According to r2SCAN meta-GGA, CsRb2Br3 (space group P-3m1) has an enthalpy of formation of -2.09 eV per atom.
At the DFT (PBEsol) level, tetragonal BaMgAg2Si (space group I-4m2) (in the BaMgAg2Al lattice) shows a lowest zone-center optical phonon frequency (negative if imaginary) of 63.05 cm-1.
At the DFT (PBEsol) level, MgZrN2 (space group R-3m) (+2% biaxial strain in the (0001) plane, other dimensions held) shows a calculated Eg (direct) of 2.080 eV.
According to HSE06 hybrid DFT, tetragonal NaLiSeO4 (space group I-4) has a V/N of 15.0 Å³/atom.
According to MACE-MPA-0 (machine-learned potential), tetragonal TiMoGe (space group I4/mmm) (remark: without LO-TO splitting) has a maximum zone-center phonon frequency (no LO-TO splitting) of 244 cm-1.
At the r2SCAN meta-GGA level, rhombohedral Ba2AuP (space group R3m) shows a CBM effective mass of 0.44 m0.
At the HISS level, cubic IrCo7 (space group Fm-3m) shows an electronic DOS in a window of about ±0.2 eV centered on the Fermi energy of 0.245 states/eV per atom, a degree of spin polarisation around EF of -33.26 % and a largest on-site spin moment of 2.196 μB.
At the PET-OMAD-S+D3(BJ) (machine-learned potential) level, Li2TlGaSe4 (space group I-4) shows an elastic stiffness coefficient c44 of 19.96 GPa, a Poisson's ratio (Hill) of 0.338, an isotropic aggregate VP of 3.264 km s⁻¹, a polycrystalline transverse sound velocity of 1.615 km s⁻¹ and a Debye temperature ΘD from the average sound velocity of 187.9 K.
At the DFT (PBEsol) level, tetragonal MgO (space group P4_2/mnm) (-1% axial strain in the [110] direction) (remark: without LO-TO splitting) shows a maximum zone-center phonon frequency (no LO-TO splitting) of 607 cm-1. As measured, unstrained MgO (rocksalt, Fm-3m) has a highest zone-centre phonon of 396 cm⁻¹ (single crystal, 300 K, infrared spectroscopic ellipsometry).
At the PET-OMAD-S (machine-learned potential) level, YPd2Al3 (space group P6/mmm) shows a V/N of 17.2 Å³/atom.
At the DFT (PBEsol) level, tetragonal W4Ru (space group I4/mmm) (in the W4Ag lattice) shows a calculated energy band gap of 0.00 eV.
According to DFT-LDA, trigonal CaCd5P4 (space group P-3m1) has a calculated energy band gap of 0.00 eV.
At the DFT-LDA level, tetragonal Y2NbVO8 (space group I-4m2) shows a V/N of 13.4 Å³/atom.
At the HSE06 hybrid DFT level, vacancy-ordered double perovskite Rb2TiCl6 shows a calculated energy band gap of 3.50 eV.
According to r2SCAN meta-GGA, Ca2MgSbAs (space group Cmc21) has a polycrystalline transverse sound velocity of 2.834 km s⁻¹ and a Debye temperature ΘD from the average sound velocity of 310.2 K.
At the r2SCAN meta-GGA level, CdTi2C (space group R3m) shows an enthalpy of formation of -0.65 eV per atom.
According to r2SCAN meta-GGA, rhombohedral BAl3Sb4 (space group R3m) (under 1.5 GPa pressure) has a cell parameter a of 4.176 Å, a c-axis lattice parameter of 41.47 Å, a calculated density of 4.604 g/cm^3, a mean nearest-neighbour distance of 2.509 Å, a minimum first-shell distance around Al of 2.601 Å and a maximum distance from Al to its first-shell neighbors of 2.657 Å.
According to sX-LDA, Cd2HgSe3 (space group P3m1) has a calculated Eg (direct) of 0.621 eV.
At the DFT-LDA level, trigonal VZr2S6 (space group P-31m) shows a total magnetic moment per atom of 0.11 μB per atom.
At the HSE06 hybrid DFT level, rhombohedral Y2Si (space group R-3m) shows a calculated energy band gap of 0.00 eV.
According to DFT (PBEsol), K2CdGeTe4 (space group I-4) has a V/N of 36.7 Å³/atom.
According to HSE06 hybrid DFT, Ag2ZnSnS4 (space group I-42m) (-1% biaxial strain in the (110) plane) has a cell parameter a of 5.512 Å, a c-axis lattice parameter of 12.10 Å, a calculated density of 4.772 g/cm^3, a mean nearest-neighbour distance of 2.415 Å, a minimum first-shell distance around Ag of 2.545 Å and a maximum distance from Ag to its first-shell neighbors of 2.554 Å. Experimentally, unstrained Ag2ZnSnS4 (pirquitasite, I-4) has a density of 4.822 g/cm³ (calculated from X-ray cell, X-ray diffraction). Experimentally, unstrained Ag2ZnSnS4 (pirquitasite, stannite type, I-42m) has a = 5.786, c = 10.829 Å.
At the r2SCAN meta-GGA level, monoclinic InAu2Bi (space group Pm) (remark: doubtful: it relaxed to a cell whose proportions differ from the given one's by over 8%; without LO-TO splitting) shows a maximum zone-center phonon frequency (no LO-TO splitting) of 120 cm-1.
At the r2SCAN meta-GGA level, cubic HfNi3 (space group Pm-3m) shows a lowest zone-center optical phonon frequency (negative if imaginary) of 147.6 cm-1.
At the MACE-MPA-0 (machine-learned potential) level, CaLa2Co2 (space group P2/m) (remark: doubtful: it relaxed to a cell whose proportions differ from the given one's by over 8%) shows a maximum phonon frequency at Γ (simulation cell) of 192.3 cm-1.
According to DFT-LDA, trigonal BaZrSb2O8 (space group P-3m1) has a lowest zone-center optical phonon frequency (negative if imaginary) of -84.59 cm-1.
According to DFT (PBEsol), cubic Ge5SiN8 (space group F-43m) (under biaxial strain of +0.75% in the (111) plane) has a lowest zone-center optical phonon frequency (negative if imaginary) of 141.8 cm-1, an average lattice thermal conductivity at 300 K of 39.80 W m-1 K-1, a lattice contribution to the thermal conductivity normal to the c axis at 300 K of 39.38 W m-1 K-1, a lattice thermal conductivity parallel to c (300 K) of 40.65 W m-1 K-1 and a directionally averaged lattice thermal conductivity at 300 K without isotope scattering of 41.82 W m-1 K-1.
According to DFT (PBEsol), PdAuIn2 (space group P-3m1) has an elastic stiffness coefficient c13 of 78.35 GPa, an elastic stiffness coefficient c33 of 194.3 GPa, an elastic stiffness coefficient c44 of 38.18 GPa and a Poisson's ratio (Hill) of 0.426.
At the DFT (PBEsol) level, orthorhombic Mo6B3C (space group Amm2) (under biaxial strain of -1% in the (001) plane) shows a V/N of 11.0 Å³/atom.
At the DFT-LDA level, tetragonal Mg2AuCu (space group P4/mmm) (in the Mg2AuAg lattice) shows an electronic DOS in a window of about ±0.2 eV centered on the Fermi energy of 0.295 states/eV per atom and a ⟨vF⟩ of 11.21 10⁵ m/s.
At the DFT (PBEsol) level, rhombohedral Pd3O8 (space group R-3) shows a V/N of 10.9 Å³/atom.
At the SevenNet-l3i5 (machine-learned potential) level, tetragonal MnSiAl (space group P4_2/mmc) shows a lowest zone-center optical phonon frequency (negative if imaginary) of 94.95 cm-1.